Simulation summary

compound, space group, case, functional, remark, result, experiment
orthorhombic lithium rhodium fluoride (LiRhF4), Cmmm, uniaxially strained by -1.2% along [010], HSE06, -, lattice constant a 6.461 Å; lattice constant b 6.959 Å; lattice constant c 3.045 Å; density 4.508 g/cm³; mean distance to the nearest neighbour 1.971 Å; shortest distance from F to its first shell of neighbours 1.954 Å, -
tetragonal intermetallic Pt5Ag4, I4/mmm, -, HSE06, -, calculated band gap 0.00 eV, -
tetragonal strontium gold palladium silicide (SrAuPdSi2), I-4m2, -, PBEsol, -, phonon-limited resistivity at 300 K 20.3 μΩ cm, -
orthorhombic intermetallic TaMnIrRh, Pmmm, -, optB88-vdW, -, net magnetic moment 0.47 μB/atom, -
4H-tin(IV) sulfide, -, [1-100]–[11-20] shear strain: +1.5%, r2SCAN+D3(BJ), -, lowest optical phonon at the zone centre (negative if imaginary) 25.97 cm⁻¹, -
monoclinic magnesium hafnium zirconium nitride (Mg2HfZrN4), P2/m, -, r2SCAN, -, lattice constant a 5.435 Å; lattice constant b 3.192 Å; lattice constant c 5.530 Å; density 6.888 g/cm³; mean distance to the nearest neighbour 2.220 Å; β of the conventional cell 109.8 °, -
monoclinic ordered Sr0.5Ca0.5Se2, P2/c, -, HSEsol, -, calculated smallest direct gap 2.231 eV; hole mass (harmonic mean over directions) 0.488 m_e; shear modulus (Hill average) 16.06 GPa; Young's modulus (Hill average) 42.75 GPa; Poisson's ratio (Hill average) 0.331; longitudinal speed of sound in a polycrystal 3.786 km/s, -
spinel MgO4Ti2, -, +1% equibiaxial strain in (110), PET-OMat-S (machine-learned potential), -, "energy relative to the unstrained cell 1.484 meV/atom; mean in-plane stress, positive in tension 2.131 GPa", -
LiFeF6, R-3, +3.6% shear strain between [0001] and [11-20], PBEsol0, -, net magnetic moment 0.38 μB/atom, -
trigonal F2O6Sb2Ti, P-3, -, SevenNet-l3i5+D3(BJ) (machine-learned potential), -, elastic constant C44 12.35 GPa; Poisson's ratio (Hill average) 0.274, -
hexagonal intermetallic Be5Sc, P6/mmm, -, MS2, -, volume 10.3 Å³/atom, -
Au7Co, Fm-3m, -, PBEsol, not the ground state, bulk modulus 168 GPa, -
rhombohedral lanthanum indium gallium oxide (La2InGaO6), R-3, -, LDA, doubtful, hole mass (harmonic mean over directions) 1.416 m_e, -
AgPt3Cu2Al2, Fmmm, -, PBEsol, -, density of states within about 0.4 eV of the Fermi level 0.269 states/eV per atom; shear modulus (Hill average) 77.40 GPa; Young's modulus (Hill average) 205.4 GPa; highest zone-centre vibration of the computed cell 291.0 cm⁻¹; Poisson's ratio (Hill average) 0.327; longitudinal speed of sound in a polycrystal 4.795 km/s, -
rhombohedral GaHgSSe, R3m, -, r2SCAN+D3(BJ), -, volume 23.8 Å³/atom, -
rhombohedral barium scandium oxide (Ba3Sc4O9), R-3, -, HSE06, -, calculated smallest direct gap 5.300 eV, -
monoclinic magnesium metavanadate, C2/m, -, HSE06, -, calculated band gap 4.04 eV, -
Ga2O3, Pbcn, -2% uniaxial strain along [001], PBEsol, -, volume 9.4 Å³/atom, "unstrained Ga2O3 (C2/m): volume 10.44 Å³/atom (273 K, diffraction)"
orthorhombic LaOS, Cmce, -, r2SCAN, -, formation energy -2.92 eV/atom, -
orthorhombic Au2Cs2HgTe4Zn, C222, -, PBEsol, -, bulk modulus 17 GPa, -
hexagonal lutetium palladium silicide (LuPdSi), P63/mmc, -, LAK, doubtful, density of states within about 0.2 eV of the Fermi level 0.578 states/eV per atom, -
tetragonal strontium iridium iron boride (SrIrFeB2), I-4m2, -, vdW-DF, -, net magnetic moment 0.18 μB/atom, -
triclinic Cd2Hg4S3Se3, P1, -, r2SCAN+rVV10, -, formation energy -0.42 eV/atom, -
tetragonal cesium potassium osmium oxide (CsKOsO4), I-4, lattice parameters set to CsRbOsO4 values, HSE06, -, calculated band gap 2.57 eV, -
rhombohedral intermetallic YNi2Ga, R-3m, -, SevenNet-l3i5 (machine-learned potential), -, formation energy -0.55 eV/atom, -
orthorhombic titanium tantalum palladium silicide (TiTaPd2Si2), Amm2, -, rVV10, -, density of states within about 0.2 eV of the Fermi level 0.778 states/eV per atom, -
GaAl2PBi2, P3m1, on the lattice of GaAl2PSb2, r2SCAN, -, mean distance to the nearest neighbour 2.509 Å; mean distance from the Bi site to its 4 nearest neighbours 2.643 Å, -
B20 PtAl, P213, -, HSE06, -, density of states within about 0.2 eV of the Fermi level 0.161 states/eV per atom, -
monoclinic In2Na2S3Se, C2, -, MS0, -, mean electron effective mass 0.30 m_e, -
orthorhombic ordered Cs0.5Rb0.5S, Pmc21, -, PBEsol, -, lowest optical phonon at the zone centre (negative if imaginary) 27.26 cm⁻¹; mean electronic relative permittivity 4.021; long-wavelength refractive index (mean over directions) 2.005, -
tetragonal rubidium potassium calcium oxide (RbKCaO2), I4mm, -, LDA, -, volume 22.6 Å³/atom, -
NbPt2, Immm, +1% uniaxial strain along [010], HISS, without LO-TO splitting, highest zone-center phonon frequency 204 cm-1, -